First-principles data

Task: estimate the PBEsol result for BaCdPb2 [Amm2].
Answer: volume 35 Å³ per atom

Q: What does LAK give for cubic FeLaO3 (pressure: 6 GPa)?
A: The density of states within about 0.2 eV of the Fermi level is 0.230 states/eV per atom and the spin polarisation near the Fermi level is -18.98 %.

Q: What does PBE give for wurtzite SiGe [P63mc]?
A: The volume is 22 Å³ per atom.

Task: estimate the r2SCAN result for GeIn2O7Si [Cm].
Answer: electron effective mass 0.32 electron masses

Q: What does rev-vdW-DF2 give for a sheet of TaS2?
A: The work function is 5.2 eV.

Q: What does PBEsol give for rutile GeO2 [P42/mnm] (at 5 GPa)?
A: The elastic constant C33 is 562.6 GPa and the elastic constant C44 is 150.3 GPa.
Experimentally, GeO2 (P42/mnm) at ambient pressure has a C33 of 599.4 GPa (single crystal, ultrasonics). Experimentally, GeO2 (rutile structure, P42/mnm) at ambient pressure has a C44 of 161.5 GPa (298 K).

Q: What does PBE give for Al3As4Ga4Sb3 [R3m]?
A: The computed band gap is 0.0 eV.

Task: estimate the rSCAN result for Ni3Sn2Bi2 [Cm] (-3% biaxial strain in the (010) plane) (remark: doubtful: the k-mesh, or the interpolation on it, may be too coarse).
Answer: density of states within about 0.2 eV of the Fermi level 0.398 states/eV per atom

Q: What does PET-OMat-S (machine-learned potential) give for GeHf4O16SiSn2 [Pmmm] (under uniaxial strain of +1% in the [010] direction)?
A: The energy relative to the unstrained cell is 1.064 meV/atom and the uniaxial stress, positive in tension is 2.950 GPa.

Task: estimate the rigid-ion Morse (force field) result for MgO [Fm-3m] ((001) in-plane biaxial strain of +1.2%).
Answer: volume 10 Å³ per atom
When unstrained MgO (Fm-3m) is measured, the volume is 9.34 Å³/atom (296 K, diffraction).

Task: estimate the PBEsol result for BaGeO2S [P4/mmm] (remark: doubtful).
Answer: density of states within about 0.2 eV of the Fermi level 0.282 states/eV per atom

Task: estimate the SevenNet-0 (machine-learned potential) result for Li8VO6 [R-3] (+2% biaxial strain in the (0001) plane).
Answer: energy relative to the unstrained cell 3.715 meV/atom and mean in-plane stress, positive in tension 3.412 GPa

Task: estimate the PBE result for a sheet of ReTe2 (using the WTe2 cell parameters).
Answer: density of states within about 0.2 eV of the Fermi level 0.845 states/eV per atom, spin polarisation near the Fermi level 61.85 % and largest spin moment on one atom 0.793 μB

Q: What does PET-MAD-S 1.6 (machine-learned potential) give for Cs2Pb2Br3I3 [Pmm2] (remark: without LO-TO splitting)?
A: The highest zone-center phonon is 148 cm⁻¹.

Q: What does PET-OMat-S (machine-learned potential) give for CoMnNi6 [P4/mmm] (remark: without LO-TO splitting)?
A: The highest zone-center phonon is 279 cm⁻¹.

Q: What does PBE give for Al3Pt2 [R-3m] (using the Al3Ni2 cell parameters) (remark: doubtful)?
A: The density of states within about 0.2 eV of the Fermi level is 0.436 states/eV per atom.

Q: What does PBEsol give for a sheet of InS?
A: The ionization energy is 6.4 eV.

Task: estimate the r2SCAN result for Sc2GaAlN4 [Imm2] (+1.5% uniaxial strain along [010]).
Answer: computed smallest direct gap 1.161 eV

Task: estimate the GFN1-xTB (tight binding) result for Ga2InN3 [P3m1] (under uniaxial strain of +1.2% in the [1-100] direction).
Answer: energy relative to the unstrained cell 0.763 meV/atom and uniaxial stress, positive in tension 1.394 GPa

Q: What does PBE give for AlAs5In6Sb2 [Cm]?
A: The volume is 31 Å³ per atom.

Task: estimate the WC result for AlSb [F-43m].
Answer: computed band gap 1.1 eV
Experimentally, AlSb (F-43m) has a band gap of 1.6 eV.

Q: What does HSE06@PBE give for AlGa2P3 [Cc] (under uniaxial strain of +1.5% in the [001] direction)?
A: The computed smallest direct gap is 2.729 eV.

Q: What does LAK give for AsCrNi [P-62m] ((0001) in-plane biaxial strain of -2.4%)?
A: The magnetic moment is 1.0 μB per atom.
Measurements on AsCrNi (P-62m) find a net moment of 0.37 μB/atom (at 4.2 K, from magnetisation, by an Arrott plot, on a polycrystal).

Q: What does MS2 give for MoN2Ti [P-6] (remark: doubtful)?
A: The density of states within about 0.4 eV of the Fermi level is 0.204 states/eV per atom.

Q: What does PBE give for GeSiN2O [Cm] (+3% uniaxial strain along [010], other dimensions held)?
A: The hole mass (harmonic mean over directions) is 2.302 m_e and the uniaxial stress, positive in tension is 7.119 GPa.

Q: What does revTPSS give for hexagonal PtSn?
A: The formation energy is -0.6 eV per atom.
When PtSn (P63/mmc) is measured, the formation enthalpy is -117 kJ/mol (give or take 0.022, at 298 K, by direct calorimetry).

Q: What does PBEsol give for Zr2NiZnGe2 [Immm] (-1.6% biaxial strain in the (010) plane)?
A: The longest distance from Ni to its first shell of neighbours is 2.972 Å and the strain normal to the (010) plane is 1.272 %.

Task: estimate the optB86b-vdW result for HfN3TiW [P3m1].
Answer: density of states within about 0.2 eV of the Fermi level 0.492 states/eV per atom

Q: What does PBE+D3(BJ) give for HfTiPtSe6 [P3m1] (+4.5% biaxial strain in the (0001) plane, other dimensions held)?
A: The computed band gap is 0.0 eV.

Q: What does r2SCAN give for SSe3Sn4 [P4/mmm]?
A: The density is 5.801 g/cm³, the mean distance to the nearest neighbour is 2.954 Å, the lattice constant a is 4.224 Å, the lattice constant c is 11.94 Å and the mean distance from the Sn site to its 6 nearest neighbours is 2.986 Å.

Task: estimate the PBE result for Bi4Co6Si [P6_3/mmc].
Answer: magnetic moment 0.0 μB per atom

Task: estimate the rev-vdW-DF2 result for Hf2S7Se3Zr3 [P3m1] ((0001) in-plane biaxial strain of +3%).
Answer: computed band gap 0.7 eV